Simulation summary

When Sr2MnFe2O6 (C2/m) is calculated with PBE+U, the ΔH<sub>f</sub> is -2.13 eV atom⁻¹.

We ran PET-MAD-S 1.6 (machine-learned potential) on tetragonal Sc<sub>6</sub>GaC<sub>2</sub>Bi (P4/mmm, tetragonal) and found that its ΔH<sub>f</sub> is -0.85 eV atom⁻¹.

When monoclinic Pb<sub>2</sub>SSe (P2/m, monoclinic) is calculated with r²SCAN (remark: doubtful: it includes the strain energy of another functional's geometry), the ΔH<sub>f</sub> is -0.69 eV atom⁻¹.

When cubic Ca<sub>3</sub>AsSb (Pm-3m, cubic) is calculated with AM05, the ΔH<sub>f</sub> is -0.88 eV atom⁻¹.

When monoclinic GaAl<sub>2</sub>N<sub>3</sub> (Cm, monoclinic) (Cm configuration, 44% heteroatomic pairs) is calculated with PBE, the ΔH<sub>f</sub> is -1.06 eV atom⁻¹.

In the lab, Sb2O4 (phase not stated) shows a formation enthalpy of -209.8 kcal/mol (calorimetry). When tetragonal SbO<sub>2</sub> (P4<sub>2</sub>/mnm, tetragonal) is calculated with rVV10 (remark: doubtful: it includes the strain energy of another functional's geometry), the ΔH<sub>f</sub> is -1.35 eV atom⁻¹.

We ran PBEsol on hexagonal MoReS<sub>4</sub> (P-6m2, hexagonal) (remark: doubtful: it includes the strain energy of another functional's geometry) and found that its ΔH<sub>f</sub> is -0.72 eV atom⁻¹.

Experiment gives ScSb (Fm-3m) a formation enthalpy of -1.161 eV/atom (298 K, direct synthesis calorimetry). When hexagonal ScSb (P6<sub>3</sub>/mmc, hexagonal) is calculated with PBEsol, the ΔH<sub>f</sub> is -0.73 eV atom⁻¹.

We ran PBE on trigonal Mo<sub>2</sub>Re<sub>2</sub>S<sub>7</sub>Se (P3m1, trigonal) (remark: doubtful: it includes the strain energy of another functional's geometry) and found that its ΔH<sub>f</sub> is -0.56 eV atom⁻¹.

When BaAl2SnO6 (P4/mmm) is calculated with r²SCAN, the ΔH<sub>f</sub> is -2.50 eV atom⁻¹.

When monoclinic WMoS<sub>2</sub>Se<sub>2</sub> (Pm, monoclinic) is calculated with LDA (remark: doubtful: it includes the strain energy of another functional's geometry), the ΔH<sub>f</sub> is -0.87 eV atom⁻¹.

Experiment gives HfTiO4 (orthorhombic alpha-PbO2 type, disordered, Pbcn) a formation enthalpy of -2034 kJ/mol, or -3.513 eV/atom (powder, 298 K, oxide-melt solution calorimetry with tabulated oxide enthalpies). We ran revPBE on tetragonal HfTiO<sub>4</sub> (P-4m2, tetragonal) (remark: doubtful: it includes the strain energy of another functional's geometry) and found that its ΔH<sub>f</sub> is -2.92 eV atom⁻¹.

We ran PBE+D3(BJ) on ReSeTe (P-6m2) and found that its ΔH<sub>f</sub> is 0.07 eV atom⁻¹.

We ran PBE on half-Heusler ZrCoAs and found that its ΔH<sub>f</sub> is -0.88 eV atom⁻¹.

When trigonal NbSiC<sub>2</sub> (P3m1, trigonal) is calculated with PET-OMat-S (machine-learned potential), the ΔH<sub>f</sub> is 0.06 eV atom⁻¹.

When orthorhombic InAl<sub>2</sub>N<sub>2</sub>As (Imm2, orthorhombic) is calculated with PBEsol, the ΔH<sub>f</sub> is -0.56 eV atom⁻¹.